Q: What does r2SCAN give for La2ZrTiSb2 (P-4m2)?
A: The maximum local magnetic moment is 0.82 Bohr magnetons, the saturation magnetic polarisation Js is 0.06 T, the unsigned degree of spin polarisation at EF is 43 % and the energy change from FM to the most stable non-FM ordering is 5 meV per magnetic atom.

Q: What does r2SCAN give for Lu2Rh2O7 pyrochlore?
A: The calculated density is 8.83 g/cm³, the signed distance to the hull of all other phases (positive above) is -14 meV/atom, the atomisation energy per atom is 5.87 eV per atom and the electronic DOS g(EF) is 0.25 per eV per atom.

Q: What does r2SCAN give for MnF4 (I41/a) (species: F2, floor: F2 1.2)?
A: The energy required to liberate one F2 molecule is 2.99 eV per molecule and the first-step weight loss due to F2 release is 14.5 %.

Q: What does r2SCAN with spin-orbit coupling in second variation give for orthorhombic lithium iron(III) oxide (No. 59)?
A: The MCA constant K at the r²SCAN level is 0.02 MJ/m³, the E_MAE/magnetic atom (r2SCAN) is 0.005 meV and the orbital magnetic moment of the most magnetic atom (r2SCAN) is 0.014 Bohr magnetons.

Task: estimate the r2SCAN+U result for Y2Mn2O5 (No. 12).
Answer: total magnetic moment per atom 0.00 μ_B/atom

Q: What does r2SCAN+U give for Na2NiTcO4 (No. 10)?
A: The calculated density is 5.16 g/cm³ and the signed distance to the hull of all other phases (positive above) is 5 meV/atom.

Task: estimate the r2SCAN+D4 result for MoPt (No. 51).
Answer: total magnetic moment per atom 0.00 μ_B/atom

Q: What does r2SCAN give for IrIn2 (No. 70)?
A: The total magnetic moment per atom is 0.00 μ_B/atom.

Task: estimate the DD-r2SCANH with spin-orbit coupling result for BiHgS2Br (C2/m).
Answer: DD-r²SCANH direct–fundamental gap difference Eg,dir − Eg 0.02 eV

Q: What does HSE06 give for Li2CaHfO4 (No. 13)?
A: The calculated minimum direct band gap is 6.43 eV.

Task: estimate the HSEsol result for barium titanium selenide (No. 186).
Answer: total magnetic moment per atom 0.00 μ_B/atom

Q: What does r2SCAN give for cesium tetrabromocadmate (No. 139)?
A: The total magnetic moment per atom is 0.00 μ_B/atom.

Task: estimate the r2SCAN result for CoNi2Al4 (P4/mmm).
Answer: maximum local magnetic moment 0.61 Bohr magnetons, saturation magnetic polarisation Js 0.00 T, unsigned degree of spin polarisation at EF 0.0 % and energy change from FM to the most stable non-FM ordering -11 meV per magnetic atom

Task: estimate the r2SCAN+U result for NaNbO3 (P4mm).
Answer: calculated density 4.36 g/cm³
Measurements on NaNbO3 (natroniobite) find a density of 4.4 g/cm³ (natural mineral).

Task: estimate the HSE06 result for Ra2CuAlS4 (No. 70).
Answer: calculated band gap 3.28 eV

Q: What does r2SCAN+rVV10 give for KInSe2 (R-3m) (no spin)?
A: The mean atomic volume is 26.9 Å³ per atom.
Experiment gives KInSe2 (C2/c) a volume of 31.17 Å³/atom (diffraction).

Task: estimate the r2SCAN+U result for Cr2W5O13 (No. 2).
Answer: mean atomic volume 11.3 Å³ per atom

Q: What does r2SCAN give for KCrPO4 (No. 31)?
A: The calculated minimum direct band gap is 1.66 eV.

Task: estimate the HSE06 result for Cs2NaAs7 (No. 4).
Answer: calculated minimum direct band gap 2.04 eV

Q: What does r2SCAN give for Lu2ZrS4 (No. 65)?
A: The E_f is -2.11 eV per atom.

Q: What does r2SCAN give for Sr2MgPoO6 (No. 146)?
A: The E_f is -2.21 eV per atom.

Q: What does r2SCAN+rVV10 give for MnNi6BeTe (No. 38)?
A: The signed distance to the hull of all other phases (positive above) is 56 meV/atom and the electronic DOS g(EF) is 0.55 per eV per atom.

Task: estimate the r2SCAN result for MgScVO4 (Imma).
Answer: mean atomic volume 11.2 Å³ per atom

Task: estimate the r2SCAN result for KCdAs (No. 194).
Answer: ε_elec from r2SCAN 12.05

Q: What does HSE06 give for RbAuI2 (No. 140)?
A: The calculated band gap is 4.08 eV.

Q: What does r2SCAN+rVV10 give for Pd2S3Cl (No. 12)?
A: The E_f is -0.42 eV per atom.

Task: estimate the PBE result for baddeleyite-type niobium oxynitride (No. 14).
Answer: calculated density 6.26 g/cm³, signed distance to the hull of all other phases (positive above) -1 meV/atom and atomisation energy per atom 6.86 eV per atom

Q: What does HSE06 give for cadmium thiogallate (No. 164)?
A: The calculated minimum direct band gap is 1.53 eV.
Measurements on CdGa2S4 (I-4) find a smallest direct gap of 3.44 eV (direct, optical absorption).

Task: estimate the r2SCAN result for CaFe3O6 (C2/m).
Answer: E_f -1.86 eV per atom

Task: estimate the r2SCAN result for KTmPt4 (F-43m).
Answer: calculated density 14.64 g/cm³ and electronic DOS g(EF) 0.813 per eV per atom

Task: estimate the r2SCAN result for Cu2Fe5S8 (P-4m2).
Answer: maximum local magnetic moment 3.31 Bohr magnetons and saturation magnetic polarisation Js 0.15 T

Q: What does r2SCAN give for RbMnCrF6 (No. 216)?
A: The mean atomic volume is 14.6 Å³ per atom.